With DFT (PBEsol), we obtain for Na₂LiAgAu₂C₆ (C2) a shear modulus (Hill average) of 17.31 GPa, a Young's modulus (Hill average) of 44.78 GPa, a highest zone-centre vibration of the computed cell of 1985 cm⁻¹, an energy of mixing from Na2LiAg3C6 and Na2LiAu3C6 in the R32 structure of -1.335 meV/atom, a Poisson's ratio (Hill average) of 0.293 and a longitudinal speed of sound in a polycrystal of 3.633 km/s.

With PET-OMAD-S (machine-learned potential), we obtain for OsSi₄As₄ (P1) a shear modulus (Hill average) of 71.26 GPa, a Young's modulus (Hill average) of 174.5 GPa, a Poisson's ratio (Hill average) of 0.224, a longitudinal speed of sound in a polycrystal of 5.806 km/s, a transverse speed of sound in a polycrystal of 3.462 km/s and an elastic Debye temperature of 429.9 K.

Calculations on LuGaO₃ (Imma) with DFT (PBEsol) yield a shear modulus (Hill average) of 53.89 GPa, a Young's modulus (Hill average) of 147.3 GPa, a Poisson's ratio (Hill average) of 0.367, a longitudinal speed of sound in a polycrystal of 5.351 km/s and a transverse speed of sound in a polycrystal of 2.454 km/s.

With MACE-MPA-0 (machine-learned potential), we obtain for Nb₂MoNi (P4/mmm) a shear modulus (Hill average) of 51.47 GPa, a Young's modulus (Hill average) of 141.5 GPa, an elastic constant C11 of 283.7 GPa, an elastic constant C12 of 150.1 GPa, an elastic constant C13 of 140.1 GPa and an elastic constant C33 of 260.3 GPa.

Calculations on LaScMo₁₀ (I4/mmm) with PET-OMAD-S (machine-learned potential) yield a shear modulus (Hill average) of 68.91 GPa, a Young's modulus (Hill average) of 181.9 GPa, a highest zone-centre vibration of the computed cell of 250.0 cm⁻¹, an energy of mixing from ScMo5 and LaMo5 in the P4/mmm structure of 32.23 meV/atom, a Poisson's ratio (Hill average) of 0.320 and a longitudinal speed of sound in a polycrystal of 5.224 km/s.

Calculations on Hf₄SiC₂S (P6̄m2) with PET-OMat-S (machine-learned potential) yield a shear modulus (Hill average) of 104.4 GPa, a Young's modulus (Hill average) of 258.2 GPa, an elastic constant C11 of 279.5 GPa, an elastic constant C12 of 93.25 GPa, an elastic constant C13 of 105.9 GPa and an elastic constant C33 of 305.3 GPa.

Calculations on Ag₂GeTe₂O (Cmc2₁) with DFT (PBEsol) yield a shear modulus (Hill average) of 15.16 GPa, a Young's modulus (Hill average) of 39.53 GPa, a Poisson's ratio (Hill average) of 0.304, a longitudinal speed of sound in a polycrystal of 2.958 km/s, a transverse speed of sound in a polycrystal of 1.571 km/s and an elastic Debye temperature of 178.2 K.

With PET-OMAD-S (machine-learned potential), we obtain for monoclinic barium carbonate (P2₁/m) a shear modulus (Hill average) of 22.25 GPa, a Young's modulus (Hill average) of 58.22 GPa, a Poisson's ratio (Hill average) of 0.308, a longitudinal speed of sound in a polycrystal of 4.357 km/s, a transverse speed of sound in a polycrystal of 2.293 km/s and an elastic Debye temperature of 306.2 K.

With Stillinger-Weber (force field), we obtain for CdHg4SSeTe3 (Cm) a shear modulus (Hill average) of 18.04 GPa, a Young's modulus (Hill average) of 48.05 GPa, a highest zone-centre vibration of the computed cell of 341.2 cm⁻¹, an energy of mixing from Cd5SSeTe3 and Hg5SSeTe3 in the Cm structure of -8.476 meV/atom, a Poisson's ratio (Hill average) of 0.332 and a longitudinal speed of sound in a polycrystal of 3.061 km/s.

With PET-OMat-S (machine-learned potential), we obtain for MgCdGe₂As₄ (I4̄) a shear modulus (Hill average) of 25.83 GPa, a Young's modulus (Hill average) of 66.14 GPa, an elastic constant C11 of 76.30 GPa, an elastic constant C12 of 38.56 GPa, an elastic constant C13 of 38.51 GPa and an elastic constant C33 of 68.11 GPa.

With DFT (PBEsol), we obtain for CdLa₂SiO₆ (R3̄) a shear modulus (Hill average) of 43.63 GPa, a Young's modulus (Hill average) of 120.0 GPa, an elastic constant C11 of 249.6 GPa, an elastic constant C12 of 130.2 GPa and an elastic constant C13 of 104.9 GPa.

Calculations on BeZnSn₂As₄ (I4̄2m) with MACE-MPA-0 (machine-learned potential) yield a shear modulus (Hill average) of 28.31 GPa, a Young's modulus (Hill average) of 74.08 GPa, an elastic constant C11 of 90.19 GPa, an elastic constant C12 of 52.46 GPa, an elastic constant C13 of 51.43 GPa and an elastic constant C33 of 88.49 GPa.

Calculations on Zr₃WSi₂ (Fmm2) with PET-OMAD-S (machine-learned potential) yield a shear modulus (Hill average) of 86.14 GPa, a Young's modulus (Hill average) of 215.8 GPa, a Poisson's ratio (Hill average) of 0.253, a longitudinal speed of sound in a polycrystal of 5.646 km/s, a transverse speed of sound in a polycrystal of 3.248 km/s and an elastic Debye temperature of 414.3 K.

With PET-MAD-S 1.6 (machine-learned potential), we obtain for FrBiCl₆ (R3̄) a shear modulus (Hill average) of 5.71 GPa, a Young's modulus (Hill average) of 15.08 GPa, an elastic constant C11 of 25.56 GPa, an elastic constant C12 of 7.09 GPa, an elastic constant C13 of 6.87 GPa and an elastic constant C33 of 34.94 GPa.

With PET-OMAD-S+D3(BJ) (machine-learned potential), we obtain for Li₂TiI₆ (R3̄) a shear modulus (Hill average) of 14.28 GPa, a Young's modulus (Hill average) of 35.51 GPa, an elastic constant C11 of 46.75 GPa, an elastic constant C12 of 14.67 GPa, an elastic constant C13 of 11.35 GPa and an elastic constant C33 of 40.26 GPa.

Calculations on Cd3Zn3S2Te4 (P3m1) with DFT (PBEsol) yield a shear modulus (Hill average) of 17.19 GPa, a Young's modulus (Hill average) of 46.21 GPa, an elastic constant C11 of 70.36 GPa, an elastic constant C12 of 38.63 GPa, an elastic constant C13 of 33.48 GPa and an elastic constant C33 of 94.87 GPa.

Calculations on YPtGe (P6₃mc) with MACE-MPA-0 (machine-learned potential) yield a shear modulus (Hill average) of 42.09 GPa, a Young's modulus (Hill average) of 111.8 GPa, an elastic constant C11 of 190.6 GPa, an elastic constant C12 of 117.1 GPa, an elastic constant C13 of 74.54 GPa and an elastic constant C33 of 118.1 GPa.

Calculations on LiRuCl6 (P-1) with r2SCAN meta-GGA yield a shear modulus (Hill average) of 11.65 GPa, a Young's modulus (Hill average) of 29.06 GPa, a largest spin moment on one atom of 1.817 μB, a Poisson's ratio (Hill average) of 0.247, a longitudinal speed of sound in a polycrystal of 3.418 km/s and a transverse speed of sound in a polycrystal of 1.981 km/s.

Calculations on Mg₇Ga (Fm3̄m) with PET-MAD-S 1.6 (machine-learned potential) yield a shear modulus (Hill average) of 18.42 GPa, a Young's modulus (Hill average) of 47.65 GPa, an elastic constant C11 of 51.53 GPa, an elastic constant C12 of 31.95 GPa, an elastic constant C44 of 28.08 GPa and a Poisson's ratio (Hill average) of 0.294.

With SevenNet-0 (machine-learned potential), we obtain for Mg₅CdIr₄Ag₂ (I4/mmm) a shear modulus (Hill average) of 16.87 GPa, a Young's modulus (Hill average) of 48.10 GPa, a highest zone-centre vibration of the computed cell of 300.0 cm⁻¹, an energy of mixing from Mg3Ir2Ag and Cd3Ir2Ag in the P4/mmm structure of -12.62 meV/atom, a Poisson's ratio (Hill average) of 0.426 and a longitudinal speed of sound in a polycrystal of 3.585 km/s.

Calculations on TaW₃Nb₂ (Cmm2) with PET-MAD-S 1.6 (machine-learned potential) yield a shear modulus (Hill average) of 67.67 GPa, a Young's modulus (Hill average) of 178.3 GPa, a Poisson's ratio (Hill average) of 0.318, a longitudinal speed of sound in a polycrystal of 4.116 km/s, a transverse speed of sound in a polycrystal of 2.127 km/s and an elastic Debye temperature of 275.8 K.

With PET-OMAD-S+D3(BJ) (machine-learned potential), we obtain for Ba2AlTaO6 (Fm-3m) a shear modulus (Hill average) of 105.2 GPa, a Young's modulus (Hill average) of 263.0 GPa, an elastic constant C11 of 280.9 GPa, an elastic constant C12 of 123.0 GPa, an elastic constant C44 of 127.4 GPa and a Poisson's ratio (Hill average) of 0.250.

Calculations on BaBe2P2 (P-3m1) with DFT (PBEsol) yield a shear modulus (Hill average) of 38.73 GPa, a Young's modulus (Hill average) of 98.81 GPa, an elastic constant C11 of 137.4 GPa, an elastic constant C12 of 24.31 GPa, an elastic constant C13 of 39.84 GPa and an elastic constant C33 of 190.2 GPa.

Calculations on Cs₂H₆GeO₆ (R3̄) with optPBE-vdW yield a shear modulus (Hill average) of 4.86 GPa, a Young's modulus (Hill average) of 13.48 GPa, an elastic constant C11 of 36.46 GPa, an elastic constant C12 of 19.46 GPa and an elastic constant C13 of 19.52 GPa.

With PET-OMat-S (machine-learned potential), we obtain for IrNiSi2 (Pmm2) a shear modulus (Hill average) of 85.38 GPa, a Young's modulus (Hill average) of 224.4 GPa, a Poisson's ratio (Hill average) of 0.314, a longitudinal speed of sound in a polycrystal of 5.624 km/s, a transverse speed of sound in a polycrystal of 2.927 km/s and an elastic Debye temperature of 416.9 K.

Calculations on LaLuS2 (R3m) with PET-OMat-S (machine-learned potential) yield a shear modulus (Hill average) of 49.79 GPa, a Young's modulus (Hill average) of 124.5 GPa, an elastic constant C11 of 137.1 GPa, an elastic constant C12 of 49.05 GPa, an elastic constant C13 of 58.41 GPa and an elastic constant C33 of 142.7 GPa.

With MACE-MPA-0 (machine-learned potential), we obtain for Lu2Si2O7 (Fd-3m) a shear modulus (Hill average) of 119.8 GPa, a Young's modulus (Hill average) of 305.0 GPa, an elastic constant C11 of 429.6 GPa, an elastic constant C12 of 121.2 GPa, an elastic constant C44 of 101.1 GPa and a Poisson's ratio (Hill average) of 0.273. When Lu2Si2O7 (beta (type C), C2/m) is measured, the Young's modulus is 198 GPa (ceramic, 300 K, nanoindentation).

With DFT (PBEsol), we obtain for GeHfO3 (P21/m) a shear modulus (Hill average) of 51.14 GPa, a Young's modulus (Hill average) of 130.2 GPa, a Poisson's ratio (Hill average) of 0.273, a longitudinal speed of sound in a polycrystal of 4.676 km/s and a transverse speed of sound in a polycrystal of 2.612 km/s.

With r2SCAN meta-GGA, we obtain for Na₄Ni₅Pd (Cm) (remark: doubtful) a shear modulus (Hill average) of 24.80 GPa, a Young's modulus (Hill average) of 64.62 GPa, a highest zone-centre vibration of the computed cell of 314.6 cm⁻¹, an energy of mixing from Na2Pd3 and Na2Ni3 in the Immm structure of 0.284 meV/atom, a Poisson's ratio (Hill average) of 0.303 and a longitudinal speed of sound in a polycrystal of 4.368 km/s.

With GFN1-xTB (tight binding), we obtain for TaW₆ (R3̄m) a shear modulus (Hill average) of 150.9 GPa, a Young's modulus (Hill average) of 391.3 GPa, an elastic constant C11 of 534.2 GPa, an elastic constant C12 of 217.5 GPa, an elastic constant C13 of 182.0 GPa and an elastic constant C33 of 658.2 GPa.

With PET-OMat-S (machine-learned potential), we obtain for CsK₃BeBi₂ (R3m) a shear modulus (Hill average) of 4.33 GPa, a Young's modulus (Hill average) of 11.37 GPa, a highest zone-centre vibration of the computed cell of 625.3 cm⁻¹, an energy of mixing from Cs4BeBi2 and K4BeBi2 in the R-3m structure of 11.6 meV/atom, a Poisson's ratio (Hill average) of 0.314 and a longitudinal speed of sound in a polycrystal of 2.140 km/s.

Calculations on B₅P₃AsSb (R3m) with PET-OMat-S (machine-learned potential) yield a shear modulus (Hill average) of 116.9 GPa, a Young's modulus (Hill average) of 271.1 GPa, an elastic constant C11 of 294.7 GPa, an elastic constant C12 of 52.38 GPa, an elastic constant C13 of 43.10 GPa and an elastic constant C33 of 327.5 GPa.